Simulation summary

When K2TeO2F4 (I4/m) is calculated with r²SCAN, the average volume per atom is 16.9 Å³/atom.
When triclinic C6H6N4O2 (P-1, no. 2) (at 4 GPa) is calculated with rVV10, the average volume per atom is 8.0 Å³/atom. As measured, C6H6N4O2 (P-1) at ambient pressure has a volume of 9.31 Å³/atom (153 K, diffraction).
When monoclinic SrPdIn3Ga (Cm, no. 8) is calculated with PET-OMAD-S (machine-learned potential), the average volume per atom is 22.8 Å³/atom.
When orthorhombic ScHfNi4Si2 (Amm2, no. 38) is calculated with HSE, the average volume per atom is 13.4 Å³/atom.
We ran GGA-PBEsol on LiSbO2 (P4/nmm) and found that its average volume per atom is 13.0 Å³/atom.
We ran HSE on rhombohedral Pt4GeSe5 (R-3m, no. 166) and found that its average volume per atom is 18.4 Å³/atom.
We ran r2SCAN+rVV10 on ZrMnTe4 (P-3m1) and found that its average volume per atom is 28.8 Å³/atom.
When Ag2SbGaSe4 (Aem2) is calculated with GGA-PBEsol, the average volume per atom is 27.1 Å³/atom.
When Cs2Na2ZrSe4 (C222) is calculated with GAM, the average volume per atom is 40.0 Å³/atom.
We ran HSE on Cs2BaCd2S4 (C2/m) and found that its average volume per atom is 32.8 Å³/atom.
We ran PET-OMat-S (machine-learned potential) on cubic MgPtNiIn (F-43m, no. 216) and found that its average volume per atom is 16.0 Å³/atom.
We ran GGA-PBEsol on cubic K6Bi2SC4O16 (Fd-3, no. 203) and found that its average volume per atom is 16.0 Å³/atom.
When SiH4 (C2/c) (at 6 GPa) is calculated with rev-vdW-DF2 (remark: doubtful: two programs disagree under rev-vdW-DF2), the average volume per atom is 8.3 Å³/atom.
We ran rev-vdW-DF2 on trigonal Hf2Zr2NbS10 (P3m1, no. 156) ((0001) biaxial strain, ε = +1%) and found that its average volume per atom is 22.0 Å³/atom.
We ran r²SCAN on La4RuAu3 (Pmm2) and found that its average volume per atom is 26.7 Å³/atom.
We ran GGA-PBEsol on trigonal SrHfTeO6 (P312, no. 149) and found that its average volume per atom is 14.7 Å³/atom.
We ran PET-OMAD-S (machine-learned potential) on Au2PBi (I-42d) and found that its average volume per atom is 23.2 Å³/atom.
When TiAgAl (P63/mmc) is calculated with HSE, the average volume per atom is 16.5 Å³/atom.
We ran GGA-PBEsol on tetragonal Ti4AgAl5 (P4/mmm, no. 123) and found that its average volume per atom is 15.8 Å³/atom.
We ran r2SCAN+D3(BJ) on monoclinic C8H2Cl4O4 (C2/m, no. 12) and found that its average volume per atom is 14.4 Å³/atom.
We ran GGA-PBEsol on hexagonal TiBi (P63/mmc, no. 194) (starting from the P63/mmc structure) and found that its average volume per atom is 22.8 Å³/atom.
We ran GGA-PBEsol on triclinic BaAg2HfTeS2Se (P1, no. 1) and found that its average volume per atom is 26.8 Å³/atom.
We ran SevenNet-l3i5 (machine-learned potential) on tetragonal HfMnRhFe (P4222, no. 93) and found that its average volume per atom is 14.6 Å³/atom.
We ran r²SCAN on monoclinic Mn3WO8 (P2, no. 3) (remark: not the ground state) and found that its average volume per atom is 10.2 Å³/atom.
When cubic YRu (Pm-3m, no. 221) is calculated with AM05, the average volume per atom is 18.9 Å³/atom.
When rhombohedral Ag2F3 (R-3c, no. 167) (starting from the R-3 structure) is calculated with r²SCAN, the average volume per atom is 14.4 Å³/atom.
We ran GGA-PBEsol on monoclinic Pt3Ni5Ge3Si5 (Cm, no. 8) (at 3 GPa) and found that its average volume per atom is 13.3 Å³/atom.
We ran GGA-PBEsol on HgCoS2 (R-3m) and found that its average volume per atom is 17.7 Å³/atom.
When tetragonal Mg2GdCu (I4/mmm, no. 139) is calculated with GGA-PBEsol, the average volume per atom is 20.1 Å³/atom.
We ran r²SCAN on cubic FeTe (Fm-3m, no. 225) (remark: not the ground state; doubtful) and found that its average volume per atom is 21.8 Å³/atom. Experimentally, FeTe (P63/mmc) has a volume of 17.67 Å³/atom (diffraction).
When ZrTaRu2 (P4/mmm) (+2.4% uniaxial strain along [100]) is calculated with r2SCAN+D3(BJ)-ATM, the average volume per atom is 16.4 Å³/atom.
When rhombohedral YCr2AlO6 (R3, no. 146) is calculated with HSEsol, the average volume per atom is 10.1 Å³/atom.